Simulation summary

Formula, Symmetry, Case, Functional, Computed minimum direct energy gap [eV], experiment
cristobalite-type BPO4, I-4, on the r2SCAN structure, B3LYP, 10.02, -
vacancy-ordered double perovskite cesium hexabromotellurate(IV), #225, -, HSE06+D3, 2.83, -
cubic barium difluoride, -, -, DFT-HSE06, 8.84, "smallest direct gap = 11.0 eV (fluorite, single crystal, Γ15-Γ1 interband transition, above exciton peak, reflection spectra)"
normal spinel zinc iron oxide, -, structure from r2SCAN with a Hubbard U correction, TASK, 1.71, "smallest direct gap = 2.3 eV (spinel, optical)"
antifluorite dipotassium monosulfide, -, -, LAK, 2.94, -
BaMn2As2 (barium manganese arsenide), #139, geometry optimized with r2SCAN, HISS, 1.59, -
orthorhombic BaZn2As2, -, geometry optimized with r2SCAN, "G0W0@r2SCAN, plus r2SCAN's shift by spin-orbit coupling", 0.88, -
caesium bismuth bromide perovskite, -, -, DFT-r2SCAN, 2.88, "optical gap = 2.6 eV (trigonal layered perovskite derivative, powder, UV-vis diffuse reflectance)"